WRh2Ni (space group I4/mmm); DFT (r2SCAN); enthalpy of formation -0.18 eV/atom
dicalcium silicide (space group Fm-3m, no. 225); DFT (LDA); enthalpy of formation -0.50 eV/atom; vs measured: Ca2Si (Pnma): formation enthalpy = -0.5804 eV/atom (powder, 298 K, Knudsen effusion mass spectrometry and microbalance)
KNaIn2I2Br2 (space group P2/m, no. 10); PET-OMAD-S (machine-learned potential); enthalpy of formation -1.08 eV/atom
MgHfIrIn intermetallic (space group F-43m, no. 216); SCAN; enthalpy of formation -0.52 eV/atom
VAl intermetallic (space group P2_1/m, no. 11); DFT (LDA) (remark: doubtful: it includes the strain energy of another functional's geometry); enthalpy of formation -0.22 eV/atom
tin silicide (Sn2Si3) (space group C2/m, no. 12); hybrid DFT (HSE06); enthalpy of formation 0.12 eV/atom
BaFe2SbAs (space group I4mm, no. 107); DFT (PBEsol); enthalpy of formation -0.42 eV/atom
silver strontium oxide (Ag2SrO2) (space group C2/c, no. 15); DFT (PBEsol); enthalpy of formation -1.17 eV/atom
LaCa4Mg (space group P4/mmm); GAM; enthalpy of formation 0.02 eV/atom
francium potassium iodide (FrK3I4) (space group Cmmm, no. 65); PBEsol+SOC (remark: doubtful: it includes the strain energy of another functional's geometry); enthalpy of formation -1.59 eV/atom
PtRhSi (space group F-43m); hybrid DFT (HSE06); enthalpy of formation -1.00 eV/atom
WRuIrCu (space group Pmmm); SevenNet-0 (machine-learned potential); enthalpy of formation -0.07 eV/atom
In3Al5P6Sb2 (space group R3m, no. 160); hybrid DFT (HSE06) (remark: doubtful: it includes the strain energy of another functional's geometry); enthalpy of formation -0.41 eV/atom
At2I (space group C2, no. 5); rVV10; enthalpy of formation -0.38 eV/atom
hafnium iridium aluminum silicide (Hf3IrAl3Si2) (space group P-62m, no. 189); TPSS; enthalpy of formation -0.73 eV/atom
cobalt phosphoselenide (space group Pmn2_1, no. 31); revTPSS (remark: doubtful: it includes the strain energy of another functional's geometry); enthalpy of formation -0.45 eV/atom